Crystal, Space group, System, Theory, Remark, Result, measured
Co2Pd3Si10, I4/mmm, +1.6% biaxial strain in the (001) plane, MACE-MPA-0 (machine-learned potential), -, average volume per atom 15.1 Å3/atom, -
hexagonal intermetallic MnBi, "P63/mmc, No. 194", pressurized to 1.5 GPa, MACE-MPA-0 (machine-learned potential), -, average volume per atom 22.1 Å3/atom, MnBi (P63/mmc) at ambient pressure: volume 24.50 Å³/atom (diffraction)
ThPt2Si2, I4/mmm, on the lattice of ThNi2Si2, DFT-PBEsol, -, computed band gap 0.00 eV, -
rhombohedral GeS4Sb2, "R3m, No. 160", uniaxial strain ∥ [11-20]: +4.5%, rev-vdW-DF2, -, average Poisson strain -1.516 %, -
cubic intermetallic Mo3Al, "Fm-3m, No. 225", -, DFT-PBE, without LO-TO splitting, highest phonon wavenumber at q = 0 (without LO–TO splitting) 318 1/cm, -
cubic AsBiSr3, "Pm-3m, No. 221", pressurized to 3 GPa, PET-OMat-S+D3(BJ) (machine-learned potential), -, average volume per atom 36.1 Å3/atom, -
tetragonal Al2NP, "P-4m2, No. 115", -, DFT-PBEsol, -, average volume per atom 14.8 Å3/atom, -
hexagonal potassium beryllium nickel fluoride (KBe3NiF9), "P-6c2, No. 188", -, DFT (r2SCAN), -, largest local magnetic moment (spin contribution) 1.790 Bohr magnetons, -
ZrWTe4, Pc, -, PET-MAD-S 1.6 (machine-learned potential), -, Voigt–Reuss–Hill shear modulus 20.94 GPa; VRH-averaged elastic modulus E 57.23 GPa; VRH Poisson's ratio 0.367; longitudinal wave speed cL in a polycrystal 3.574 km s⁻¹; polycrystalline shear wave velocity 1.639 km s⁻¹; ΘD (elastic) 181.3 K, -
HfZr2MoO8, Pmm2, -, DFT-PBE, doubtful: it includes the strain energy of another functional's geometry, E_form -3.11 eV atom⁻¹, -
cubic magnesium zinc oxide (Mg3ZnO4), "Pm-3m, No. 221", -, LDA (VWN), doubtful: it includes the strain energy of another functional's geometry, relative total energy (P4/mmm phase taken as zero) -2.57 meV atom⁻¹, -
Ag5CuSn2, Pm, -1.2% uniaxial strain along [001], PET-OMat-S (machine-learned potential), -, average volume per atom 18.7 Å3/atom, -
orthorhombic intermetallic CuAl4, "Ccce, No. 68", pressurized to 2.5 GPa, MACE-MPA-0 (machine-learned potential), -, average volume per atom 16.4 Å3/atom, -
hexagonal tantalum niobium nitride (TaNbN2), "P-6, No. 174", -, PET-OMAD-S (machine-learned potential), -, average volume per atom 11.3 Å3/atom, -
Ta2Mo2Se5Te3, P3m1, -, DFT (LDA), doubtful, DOS near EF (about ±0.4 eV) 0.438 states/eV per atom, -
TaNbP2, P-6, -, PET-OMAD-S (machine-learned potential), -, elastic modulus C44 81.58 GPa, -